{"formula": "dhcp Co", "sg": "P63/mmc", "case": "(10-10) surface, 6.5 Å film", "lab value": "Co (phase not stated): mean surface energy = 2.282 J/m² (high temperature, printed temperature unit doubtful)", "xc": "MEAM (force field)", "surface energy σ [J/m2]": 1.99}
{"formula": "AgPb4O4Cl", "sg": "P4/n", "lab value": "a = 8.197, c = 6.257 Å (diffraction)", "xc": "rev-vdW-DF2", "length of lattice vector a [Å]": 8.252, "length of lattice vector c [Å]": 6.301, "density [g/cc]": 8.019, "average nearest-neighbor distance ⟨dNN⟩ [Å]": 2.296, "average spacing between adjacent layers [Å]": 6.301}
{"formula": "orthorhombic Ti2ZnSi", "sg": "Pmmm, no. 47", "xc": "PBEsol", "average volume per atom [Å³ per atom]": 14.4}
{"formula": "CdZn2SSe2", "sg": "P3m1", "case": "(11-20) surface, 4.0 Å film", "xc": "PBEsol", "IP [eV]": 5.85}
{"formula": "1T-HfS2", "sg": "P-3m1", "case": "sheet, 1 layer", "xc": "r2SCAN+rVV10", "theoretical minimum direct energy gap [eV]": 2.416}
{"formula": "orthorhombic NbPt2Al3(110) surface", "sg": "Pmc2_1, no. 26", "case": "3.7 Å film", "xc": "PBE", "remark": "doubtful", "density of states N(E) averaged over approximately EF ± 0.2 eV [states/eV per atom]": 0.393}
{"formula": "orthorhombic NaCoF4(010) surface", "sg": "Cmmm, no. 65", "case": "3.6 Å film", "xc": "PBEsol+U", "surface energy σ [J/m2]": 0.26}
{"formula": "monoclinic VSn2PtS8", "sg": "P2, no. 3", "xc": "vdW-DF2", "spin polarization near the Fermi level [%]": 65.00, "largest local magnetic moment (spin contribution) [μ_B]": 1.242}
{"formula": "monoclinic NaBiO2", "sg": "C2/c, no. 15", "lab value": "a = 7.392, b = 7.255, c = 5.882 Å (diffraction, on the paper's own axes)", "xc": "PBE", "length of lattice vector a [Å]": 7.352, "lattice parameter b [Å]": 7.307, "length of lattice vector c [Å]": 5.982, "density [g/cc]": 6.818, "average nearest-neighbor distance ⟨dNN⟩ [Å]": 2.219, "interaxial angle β in the conventional cell [degrees]": 126.9}
{"formula": "LiFeAs", "sg": "P4/nmm", "case": "(100) surface, 7.5 Å film", "xc": "r2SCAN+rVV10", "remark": "doubtful", "theoretical band gap [eV]": 0.00}
{"formula": "α-AlF3", "sg": "R-3c", "case": "(10-10) surface, 4.3 Å film", "xc": "PET-OMat-S (machine-learned potential)", "surface energy σ [J/m2]": 0.60}
{"formula": "In4SiGe3O14", "sg": "R-3m", "xc": "PBE", "average volume per atom [Å³ per atom]": 10.7}